Calculated properties

We ran HSE06@PBE on rock-salt PbS ([001]–[110] shear strain: +2.4%) and found that its calculated Eg^dir is 0.839 eV. Experimentally, unstrained PbS (rocksalt, Fm-3m) has a smallest direct gap of 0.41 eV (300 K).
We ran PET-MAD-S 1.6 (machine-learned potential) on SrTaNO2 (space group Pmc21) and found that its volume per atom is 13.3 Å³/atom.
When HfTi2Si3 (hafnium titanium silicide) (space group Cmmm) (4 GPa) is calculated with r2SCAN, the volume per atom is 15.0 Å³/atom.
When CaZn2P2 (space group P-3m1) is calculated with PET-MAD-S 1.6 (machine-learned potential), the lowest zone-center optical phonon frequency (negative if imaginary) is 93.26 cm⁻¹.
We ran LAK on SrTaNb2O6 (strontium tantalum niobium oxide) (space group Amm2) and found that its density of states within about 0.2 eV of the Fermi energy is 0.248 states/eV per atom.
When TlGaTe2 (thallium gallium telluride) (space group I4/mcm) (uniaxial strain ε = -1.5% along [001]) is calculated with MACE-MPA-0 (machine-learned potential), the energy difference ΔE with respect to the unstrained lattice is 1.432 meV per atom and the uniaxial stress (tension positive) is -0.931 GPa.
We ran r2SCAN on MnTiO3 (space group R3c) and found that its maximum site-projected spin moment is 4.431 μ_B. Experiment gives MnTiO3 (R3c) an ordered moment of 3.9 μB (for Mn, 2 K, neutron diffraction).
We ran PBE on AgAl (space group P3m1) and found that its volume per atom is 17.0 Å³/atom. Measurements on AgAl (R-3m) find a volume of 17.18 Å³/atom (diffraction).